First-principles data

Task: estimate the revPBE0 result for GaS (#160).
Answer: calculated band-gap energy 3.04 eV
When GaS (3-layer polytype, R3m) is measured, the band gap is 2.53 eV (nanostructure, optical).